Computed values

- InBi2SbTe6, free-standing 2D crystal, in-plane strain: +1.5%, biaxial: PBE+D3(BJ) (remark: doubtful) electron affinity 4.9 eV
- Cu3MgS4 (P4mm, No. 99), at 12 GPa: PBE+D3(BJ) density of states within about 0.2 eV of the Fermi level 0.315 states/eV per atom
- TaNbO5 (I4mm), at 2 GPa: DFT-PBEsol (remark: doubtful) hole mass (harmonic mean over directions) 1.442 m_e
- Ca2TiZrO6 (P4/mmm), at 8 GPa: DFT (r2SCAN) change in volume -4.001 %
- InCu2ScO4 (P2/m, No. 10): WC computed band gap 1.2 eV
- Si4GeC3 (Cm, No. 8), uniaxially strained by +1.5% along [010]: DFT-PBE lattice constant a 12.35 Å, lattice constant b 3.266 Å, lattice constant c 5.776 Å, density 3.548 g/cm³, mean distance to the nearest neighbour 1.975 Å, shortest distance from Si to its first shell of neighbours 1.905 Å
- Ni2LaGe2 (I4/mmm, No. 139): PET-OMat-S (machine-learned potential) lowest optical phonon at the zone centre (negative if imaginary) 53.13 cm⁻¹
- ordered Ga0.75Al0.25P (R3m, No. 160), at 4.5 GPa: r2SCAN+rVV10 electron effective mass 0.39 m_e
- ZrTiPb2O6 (P4/mmm, No. 123): DFT (LDA) formation energy -2.9 eV/atom
- PtPdTe4 (P21/c): rev-vdW-DF2 density 9.157 g/cm³, mean distance to the nearest neighbour 2.732 Å, lattice constant a 6.654 Å, lattice constant b 6.631 Å, lattice constant c 6.675 Å, β of the conventional cell 90.87 °
- WV (Pm-3m, No. 221): PET-OMat-S (machine-learned potential) energy relative to the Cmmm structure -7.03 meV/atom
- Cu2CaGe2 (I4/mmm, No. 139): AM05 density of states within about 0.2 eV of the Fermi level 0.304 states/eV per atom
- NbTaCN (P3m1, No. 156), uniaxially strained by +1.2% along [0001]: RPBE density of states within about 0.2 eV of the Fermi level 0.529 states/eV per atom, mean Fermi velocity 3.696 10⁵ m/s
- Zn4SnSiO8 (F-43m), +1.2% shear strain between [110] and [001]: PET-OMat-S (machine-learned potential) energy relative to the unstrained cell 0.326 meV/atom, shear stress 0.781 GPa
- niobium diselenide (Pa-3, No. 205), at 3 GPa: WC computed band gap 0.0 eV [lab value: NbSe2 (P63/mmc) at ambient pressure: band gap = 0 eV (a metal, no gap)]
- NaLaZr2O6 (I-42m): PBE0@PBE computed band gap 6.4 eV